DFT results

formula	symmetry	system	functional	remark	result	expt.
H2 La2 Se1 Te1	#187	-	DFT-LDA	-	electron band mass 0.32 m₀	-
Heusler TiNi2Ga	Fm-3m	-	GGA-PBEsol	-	atomic volume 12.3 Å^3/atom	volume 12.71 Å³/atom (diffraction)
Al2 Mg1 Se4	#82	-	HSE06 hybrid DFT	-	computed energy band gap 3.73 eV	-
Cr1 Mo1 V2	#216	biaxial ε_∥ = +1.5%, (001) plane	r2SCAN meta-GGA	-	volumetric mass density 7.684 g/cm³; mean nearest-neighbour (NN) spacing 2.598 Å; d_min(Cr–first shell) 2.598 Å; maximum distance from Cr to its first-shell neighbors 2.598 Å; ε_zz (z normal to the (001) plane) -1.234 %	-
KRbAl2O4	I-4	-	M06-SX	doubtful: it includes the strain energy of another functional's geometry	mixing enthalpy with respect to I4̄2d RbAlO₂ and I4̄2d KAlO₂ 6.625 meV atom⁻¹	-
Ti2VWN2	P4mm	on the lattice of Ti2TaWN2	TM	-	mean density of states in a window of roughly ±0.2 eV centred on E_F 0.724 states/eV per atom	-
B2 Fe1 In1 O6	#148	ε_[112̄0] = -2%, uniaxial	MACE-MPA-0 (machine-learned potential)	not the ground state	lowest zone-centre optic mode frequency (negative when imaginary) 163.9 cm⁻¹	-
C1 N2 Ta1 Zr2	#107	-	PET-OMAD-S (machine-learned potential)	-	elastic modulus C44 109.9 GPa; VRH Poisson's ratio 0.268; longitudinal sound velocity v_l (polycrystalline) 6.764 km s⁻¹; transverse wave speed c_T in a polycrystalline solid 3.811 km s⁻¹; θ_D^el 558.1 K	-
Al4 Ga2 Pd1 Y1	#123	-	DFT-LDA	-	E_f -0.57 eV atom⁻¹	-
I6 Mg1 Pb2	#12	-	rVV10	-	B_0 17 GPa	-
Cd4 Mg1 S3 Te2	#160	-	SevenNet-0+D3(BJ) (machine-learned potential)	-	B_0 48 GPa	-
Cd2 Mg2 S3 Se3 Zn2	#1	-	DFT-LDA	-	atomic volume 23.0 Å^3/atom	-
NbVO5	Pmn21	-	DSH	-	computed energy band gap 4.33 eV	-
Y₂Se₃ (yttrium sesquiselenide)	#12	-	r2SCAN meta-GGA	-	atomic volume 28.9 Å^3/atom	-
Ca3SiO5	P-43m	on the lattice of Ca3GeO5	GGA-PBEsol	-	lowest zone-centre optic mode frequency (negative when imaginary) 151.8 cm⁻¹; ⟨ε_∞⟩ 3.347; n_avg (long-wavelength limit, mean over directions) 1.829; birefringence Δn (n_e − n_o) 0.000	unstrained Ca3SiO5 (alite): refractive index 1.718 (at 589 nm); unstrained Ca3SiO5 (phase not stated): size of the birefringence 0.009
HfIrCo4	F-43m	-	r2SCAN meta-GGA	-	a-axis length 6.734 Å; volumetric mass density 13.19 g/cm³; mean nearest-neighbour (NN) spacing 2.516 Å	-
Al2 As3 B1	#119	under biaxial strain of +1.5% in the (001) plane, other dimensions fixed	PET-OMAD-S+D3(BJ) (machine-learned potential)	-	E(ε) − E(0) 4.826 meV atom⁻¹; average in-plane normal stress (+ tensile, − compressive) 2.604 GPa	-
Ag1 Au2 In1 Sr2	#1	-	r2SCAN meta-GGA	-	mean density of states in a window of roughly ±0.4 eV centred on E_F 0.504 states/eV per atom; highest Γ-point phonon frequency of the simulation cell 145.3 cm⁻¹; mixing enthalpy with respect to C2/m SrAuAg and C2/m SrAuIn 17.41 meV atom⁻¹	-
InAl5PAs5	Pmm2	at 2 GPa	HSE06 hybrid DFT	-	computed energy band gap 1.93 eV	-
YAu2	I4/mmm	on the lattice of HfAu2	GGA-PBEsol	-	mean nearest-neighbour (NN) spacing 2.872 Å; ⟨d⟩ from the Y site to its 10 NNs 2.879 Å	-
Hf3InB	Pm-3m	-	r2SCAN+SOC	-	mean density of states in a window of roughly ±0.2 eV centred on E_F 0.457 states/eV per atom	-
Al2 In1 N5 Sc2	#12	-	r2SCAN meta-GGA	-	atomic volume 10.5 Å^3/atom	-
Au2 Si2 Y1	#139	-	r2SCAN+SOC	-	atomic volume 18.3 Å^3/atom	-
V1 Zn3	#194	-	GGA-PBEsol	-	total magnetic moment per atom 0.19 μ_B/atom	-